Simulation summary

tetragonal RuZn2Zr3 (P4/mmm) was studied in r²SCAN, where its lattice constant a equals 3.297 Å, its lattice constant c equals 9.923 Å, its density equals 7.780 g/cm³ and its mean distance to the nearest neighbour equals 2.848 Å.

Within HSE, orthorhombic PtSSi (Pca2_1) is found to have a lattice constant a of 5.763 Å, a lattice constant b of 5.844 Å, a lattice constant c of 5.714 Å, a density of 8.809 g/cm³ and a mean distance to the nearest neighbour of 2.261 Å.

Within r²SCAN, MnNi5Ga4 (P4/mmm) (at 20 GPa) is found to have a lattice constant a of 2.815 Å, a lattice constant c of 13.80 Å, a density of 9.521 g/cm³, a mean distance to the nearest neighbour of 2.416 Å, a shortest distance from Ni to its first shell of neighbours of 2.404 Å and a longest distance from Ni to its first shell of neighbours of 2.818 Å.

Within GGA-PBEsol, hexagonal Al3CeFe2 (P6/mmm) (remark: doubtful) is found to have a lattice constant a of 5.239 Å, a lattice constant c of 4.030 Å, a density of 5.768 g/cm³ and a mean distance to the nearest neighbour of 2.604 Å.

Within GGA-PBEsol, tetragonal O4SnV (I4_1md) (parallel spins) is found to have a lattice constant a of 6.539 Å, a lattice constant c of 6.155 Å, a density of 5.896 g/cm³ and a mean distance to the nearest neighbour of 1.939 Å.

Within HSE, Be2Zn3S3Te2 (R3m) is found to have a lattice constant a of 3.889 Å, a lattice constant c of 48.24 Å, a density of 4.459 g/cm³, a mean distance to the nearest neighbour of 2.307 Å, a shortest distance from Be to its first shell of neighbours of 2.074 Å and a longest distance from Be to its first shell of neighbours of 2.417 Å.

In the lab, C18H12N4 (P-1) shows a = 6.389, b = 7.608, c = 8.311 Å (single crystal, 295 K, single-crystal X-ray diffraction, on the paper's own axes). Within HSE06+D3, triclinic C18H12N4 (P-1) (+3% (001) biaxial strain) is found to have a lattice constant a of 6.607 Å, a lattice constant b of 7.715 Å, a lattice constant c of 7.939 Å, a density of 1.244 g/cm³, a mean distance to the nearest neighbour of 1.140 Å and a shortest distance from H to its first shell of neighbours of 1.082 Å.

Measurements on unstrained Ac2O3 (P-3m1) find a density of 9.19 g/cm³ (printed as specific gravity). Measurements on unstrained Ac2O3 (hexagonal La2O3 type, P-3m1) find a = 4.07, c = 6.29 Å (X-ray diffraction). Within HSE, trigonal Ac2O3 (P-3m1) (-1% (0001) biaxial strain) is found to have a lattice constant a of 4.036 Å, a lattice constant c of 6.395 Å, a density of 9.242 g/cm³, a mean distance to the nearest neighbour of 2.511 Å, a shortest distance from O to its first shell of neighbours of 2.436 Å and a longest distance from O to its first shell of neighbours of 2.814 Å.

Within r²SCAN, orthorhombic N2STi2 (Cmc2_1) (under uniaxial strain of -1% in the [001] direction) is found to have a lattice constant a of 11.42 Å, a lattice constant b of 5.952 Å, a lattice constant c of 5.279 Å, a density of 2.884 g/cm³, a mean distance to the nearest neighbour of 1.976 Å and a shortest distance from Ti to its first shell of neighbours of 1.898 Å.

As measured, unstrained CdCu2GeSe4 (stannite, I-42m) has a = 5.749, c = 11.056 Å (300 K) and a density of 5.707 g/cm³ (300 K, X-ray). Within r²SCAN, stannite CdCu2GeSe4 (under uniaxial strain of +1.2% in the [110] direction) is found to have a lattice constant a of 5.812 Å, a lattice constant c of 10.99 Å, a density of 5.615 g/cm³, a mean distance to the nearest neighbour of 2.442 Å, a shortest distance from Cu to its first shell of neighbours of 2.412 Å and a longest distance from Cu to its first shell of neighbours of 2.418 Å.

Within r²SCAN, hexagonal CuHfIn (P-62m) (+1% (0001) biaxial strain) is found to have a lattice constant a of 6.873 Å, a lattice constant c of 3.985 Å, a density of 10.90 g/cm³, a mean distance to the nearest neighbour of 2.694 Å, a shortest distance from Hf to its first shell of neighbours of 2.869 Å and a longest distance from Hf to its first shell of neighbours of 3.574 Å.

trigonal Al2C4Ti3W3 (P3m1) (under uniaxial strain of +0.8% in the [0001] direction) was studied in r²SCAN, where its lattice constant a equals 3.001 Å, its lattice constant c equals 18.86 Å, its density equals 9.002 g/cm³, its mean distance to the nearest neighbour equals 2.231 Å, its shortest distance from W to its first shell of neighbours equals 2.108 Å and its longest distance from W to its first shell of neighbours equals 2.129 Å.

When As2Nb (C2/m) is measured, a = 9.356, b = 3.383, c = 7.797 Å (powder X-ray diffraction, on the paper's own axes). When unstrained As2Nb (monoclinic, C2/m) is measured, the density is 7.41 g/cm³. monoclinic As2Nb (C2/m) (+2.4% (001) biaxial strain) was studied in r²SCAN, where its lattice constant a equals 9.595 Å, its lattice constant b equals 3.497 Å, its lattice constant c equals 7.808 Å, its density equals 7.148 g/cm³, its mean distance to the nearest neighbour equals 2.637 Å and its shortest distance from Nb to its first shell of neighbours equals 2.679 Å.

Within r²SCAN, orthorhombic BMg2Pt4 (Cmmm) (pressure: 3 GPa) is found to have a lattice constant a of 4.151 Å, a lattice constant b of 11.83 Å, a lattice constant c of 4.184 Å, a density of 13.58 g/cm³, a mean distance to the nearest neighbour of 2.287 Å and a shortest distance from B to its first shell of neighbours of 2.075 Å.

Measurements on InLaO3 (orthorhombic perovskite, Pnma) find a = 5.722 Å (a, setting, on the paper's own axes). Within r²SCAN, orthorhombic InLaO3 (-1.2% (001) biaxial strain) is found to have a lattice constant a of 5.886 Å, a lattice constant b of 8.159 Å, a lattice constant c of 5.804 Å, a density of 7.190 g/cm³, a mean distance to the nearest neighbour of 2.207 Å and a shortest distance from La to its first shell of neighbours of 2.380 Å.

Within HSE06+D3, rhombohedral N9Sb (R-3) is found to have a lattice constant a of 7.204 Å, a lattice constant c of 20.13 Å, a density of 2.730 g/cm³ and a mean distance to the nearest neighbour of 1.260 Å.